Calculated properties

Compound & Space group & Case & Functional & Remark & Result & measured \\
\hline
GaTiTaO$_{6}$ & P4$_{2}$nm & at 5 GPa & GGA-PBEsol & - & cell volume per atom 10.5 A^3/atom & - \\
ordered Cd$_{0.5}$Zn$_{0.5}$Se & R3m & +1.5% biaxial strain in the (0001) plane & GGA-PBEsol & - & strain component in the direction normal to (0001) -1.128 % & - \\
ordered CoGe$_{0.5}$Si$_{0.5}$ & P2$_{1}$ & +2% biaxial strain in the (001) plane & GGA-PBEsol & - & cell volume per atom 11.5 A^3/atom & - \\
TaAlN$_{2}$ & P$\bar{6}$ & - & MACE-MPA-0 (machine-learned potential) & - & cell volume per atom 10.7 A^3/atom & - \\
MgCd$_{2}$CoO$_{4}$ & Cm & - & GGA-PBEsol & - & cell volume per atom 13.7 A^3/atom & - \\
TaSbO$_{5}$ & Pm & - & DFT-LDA & without LO-TO splitting & highest-frequency Γ mode without LO–TO splitting 904 cm-1 & - \\
baddeleyite (ZrO$_{2}$) & - & -0.8% biaxial strain in the (100) plane & GGA-PBE & - & calculated band gap E$_{g}$ 3.63 eV & unstrained ZrO2 (P21/c): band gap = 5.5 eV \\
TiBi2AlO6 & R-3 & +1.2% biaxial strain in the (0001) plane & PET-OMat-S (machine-learned potential) & - & cell volume per atom 12.1 A^3/atom & - \\
K$_{2}$Sb$_{2}$ZrS$_{6}$ & P$\bar{3}$ & - & GGA-PBEsol & - & formation energy per atom -1.00 eV/atom & - \\
TiSTe & - & sheet, +1.5% uniaxial strain in its plane, at right angles to a shortest lattice vector & GGA-PBE & - & average DOS within approximately ±0.2 eV of the Fermi level 0.284 states/eV per atom & - \\
GaY$_{2}$N$_{3}$ & P3m1 & - & HSE06@PBE & - & calculated band gap E$_{g}$ 2.03 eV & - \\
TiVO$_{4}$ & P2$_{1}$/c & -2.4% uniaxial strain along [100], other dimensions held & GGA-PBE & - & average distance from each atom to its closest neighbor 1.915 angstrom; shortest O nearest-neighbour distance 1.897 angstrom; maximum distance from O to its first-shell neighbors 1.967 angstrom & - \\
CdSnO2 & Pm & - & DFT-LDA & - & calculated band gap E$_{g}$ 0.00 eV & - \\
MnS & P6$_{3}$/mmc & - & LDA (VWN) & doubtful & average DOS within approximately ±0.2 eV of the Fermi level 0.447 states/eV per atom & - \\
NbCu$_{2}$ & P6$_{4}$22 & - & PET-MAD-S 1.6 (machine-learned potential) & - & formation energy per atom 0.23 eV/atom & - \\
ordered Nb$_{0.5}$Ta$_{0.5}$Co$_{3}$ & P4/mmm & - & GGA-PBE & - & average DOS within approximately ±0.2 eV of the Fermi level 1.057 states/eV per atom & - \\
ordered SbP$_{0.5}$As$_{1.5}$Ga & Cm & - & GGA-PBE & doubtful: it includes the strain energy of another functional's geometry & formation energy per atom -0.06 eV/atom & - \\
BaMnCoAs$_{2}$ & I$\bar{4}$m2 & - & SevenNet-0 (machine-learned potential) & - & cell volume per atom 20.6 A^3/atom & - \\
SnGe4Se2Te3 & Cm & - & LAK & doubtful: it includes the strain energy of another functional's geometry & formation energy per atom 0.05 eV/atom & - \\
TaNbP2 & P3m1 & - & GGA-PBE & - & cell volume per atom 19.6 A^3/atom & - \\
ordered W$_{0.5}$Mo$_{0.5}$O$_{3}$ & - & sheet & HSEsol & - & calculated lowest direct bandgap 1.900 eV & - \\
Se & C2/m & - & PET-MAD-S 1.6 (machine-learned potential) & - & cell volume per atom 23.3 A^3/atom & Se (P21/c): volume = 29.81 Å³/atom (299 K, diffraction) \\
ordered Na$_{0.5}$Li$_{0.5}$CuSe & P4mm & +3% uniaxial strain along [001], other dimensions held & PW91 & - & energy difference ΔE with respect to the unstrained lattice 1.106 meV/atom; longitudinal stress in uniaxial tension (+) or compression (−) 0.743 GPa & - \\
PbHfO$_{2}$S & P4/mmm & at 12 GPa & GGA-PBE & doubtful & reciprocal of the direction-averaged inverse hole effective mass 0.184 m_e & - \\
ordered InTe$_{0.25}$Se$_{0.25}$S$_{0.5}$ & P3m1 & - & DFT-LDA & - & formation energy per atom -0.47 eV/atom & - \\
ZnAl2 & P-3m1 & - & r²SCAN & - & cell volume per atom 15.5 A^3/atom & - \\
cubic HfO$_{2}$ & Fm$\bar{3}$m & - & r²SCAN & doubtful: two programs disagree under PBEsol & mass per unit volume 10.80 g/cc & density = 10.43 g/cm³ (cubic) \\
Ti$_{6}$BSi$_{2}$ & P$\bar{6}$2m & +3% biaxial strain in the (0001) plane & r²SCAN & - & average DOS within approximately ±0.2 eV of the Fermi level 0.564 states/eV per atom & - \\
Ge$_{2}$Sc$_{2}$STe$_{4}$ & Cm & - & GGA-PBEsol & - & formation energy per atom -0.75 eV/atom & - \\
FeCl$_{2}$ & P4$_{2}$/mnm & - & GGA-PBE & not the ground state & lowest ω$_{opt}$(Γ) (< 0 if imaginary) 10.13 cm-1 & - \\
CaGaGeH & P3m1 & +2% biaxial strain in the (0001) plane & r²SCAN & without LO-TO splitting & highest-frequency Γ mode without LO–TO splitting 1258 cm-1 & - \\
MgGe$_{3}$O$_{7}$ & C2 & - & rigid-ion Morse (force field) & - & lowest ω$_{opt}$(Γ) (< 0 if imaginary) -40.14 cm-1 & - \\